DFT results

compound, space group, system, experimental value, theory, remark, result
CuPt-ordered Ga2PAs, R3m, "(11-20) surface, 4.0 Å film", -, DFT-LDA, -, ionization energy 5.49 eV
TiSnS3Se, P3m1, "neutral S monovacancy (site 2 of 3), 24-atom supercell", -, PBE+D3(BJ), -, mean outward NN displacement Δr around the defect 0.262 angstrom; max. displacement of host atoms 0.263 angstrom
cuprite (red copper oxide), -, -, band gap 2.17 eV (cuprite), DFT (r2SCAN), -, theoretical E_gap 0.77 eV
TaW2N3, P-6m2, "neutral N vacancy (next to 3 Ta and 3 W), 24-atom cell, from the pure elements", -, DFT (r2SCAN), doubtful: it includes the strain energy of another functional's geometry, E_f 1.78 eV
ZrSn3Si4S2O14, Pm, -, -, SCAN, -, average electron effective mass 0.41 m0
In2GeSiO7, Cm, "neutral O vacancy (site 3 of 5), 33-atom cell", -, DFT (PBEsol), -, theoretical width of the largest electronic gap close to E_F 2.367 eV; theoretical ε(lowest unoccupied) − ε(highest occupied) 2.367 eV
columbium, Im-3m, -, volume 18.56 Å³/atom (diffraction), DFT (PBE), -, mean atomic volume 18.1 Å³/atom
Hf2ZrSe6, C2/m, "isolated sheet, 1-layer", -, MACE-MPA-0+D3(BJ) (machine-learned potential), -, cleavage energy E_cl 0.43 J/m^2